First-principles data

With r2SCAN+rVV10, we obtain for Sn3Cd2S5 (R3m) a volume of 25 Å³ per atom.

Calculations on B1 TlCl (+1% biaxial strain in the (110) plane) with DFT-PBEsol yield a volume of 32 Å³ per atom. In the lab, unstrained TlCl (Pm-3m) shows a volume of 29.68 Å³/atom (diffraction).

With LAK, we obtain for Ti3Sb (Pm-3n) a volume of 18 Å³ per atom. In the lab, Ti3Sb (Pm-3n) shows a volume of 17.76 Å³/atom (diffraction).

Calculations on TiMn2Ga (Fm-3m) with r2SCAN-L (remark: doubtful) yield a volume of 13 Å³ per atom.

Calculations on Rh2CoIn (I4/mmm) with DFT-PBEsol yield a volume of 14 Å³ per atom.

Calculations on CaPtSi3 (Cmmm) with DFT-HSE06 yield a volume of 18 Å³ per atom.

With DFT-r2SCAN, we obtain for Pb2CrWO6 (Fm-3m) (+1.6% uniaxial strain along [110]) a volume of 12 Å³ per atom.

With DFT-r2SCAN, we obtain for InTlBr6 (R-3) a volume of 31 Å³ per atom.

Calculations on Ag2CuF4 (Cmce) (+0.5% biaxial strain in the (001) plane) with DFT-r2SCAN yield a volume of 15 Å³ per atom.

With TPSSh, we obtain for Te (P3121) (+2.4% uniaxial strain along [0001]) a volume of 35 Å³ per atom. Experimentally, unstrained Te (P3121) has a volume of 34.00 Å³/atom (diffraction).

Calculations on Ti2Nb3Cu5 (P4/mmm) with vdW-DF3-opt1 yield a volume of 14 Å³ per atom.

With DFT-PBEsol, we obtain for TaP2 (P6/mmm) a volume of 14 Å³ per atom.

With PET-OMat-S (machine-learned potential), we obtain for Na2GeBr3Cl2I (Cm) a volume of 33 Å³ per atom.

Calculations on C11H20N2O3 (P1) with PET-OMAD-S+D3(BJ) (machine-learned potential) yield a volume of 8 Å³ per atom. Measurements on C11H20N2O3 (P1) find a volume of 8.64 Å³/atom (298 K, diffraction).

Calculations on InGa2BP4 (Amm2) with DFT-r2SCAN yield a volume of 19 Å³ per atom.

With DFT-r2SCAN, we obtain for RuRh (P-3m1) (+2% uniaxial strain along [11-20]) a volume of 14 Å³ per atom.

With DFT-r2SCAN, we obtain for W2Ru5 (R-3m) (+2.4% biaxial strain in the (0001) plane) a volume of 15 Å³ per atom.

With DFT-PBEsol, we obtain for fluorite-type SnO2 a volume of 11 Å³ per atom. Experimentally, SnO2 (P42/mnm) has a volume of 11.91 Å³/atom (diffraction).

Calculations on Sr3NbFe2Se9 (P-3m1) with OFR2 yield a volume of 24 Å³ per atom.

Calculations on Ba3ZrTi2O9 (Amm2) (+0.5% biaxial strain in the (001) plane) with rigid-ion Morse (force field) yield a volume of 14 Å³ per atom.

With DFT-r2SCAN, we obtain for Ti2Nb3Ru5 (P4/mmm) (at 2.5 GPa) a volume of 15 Å³ per atom.

With WC, we obtain for AuCuPS4 (I-4) a volume of 20 Å³ per atom.

With DFT-PBEsol, we obtain for BiAuF6 (Fm-3m) a volume of 20 Å³ per atom.

With PET-OMat-S (machine-learned potential), we obtain for ordered Ga0.25Al0.75As0.25Sb0.75 (P3m1) a volume of 29 Å³ per atom.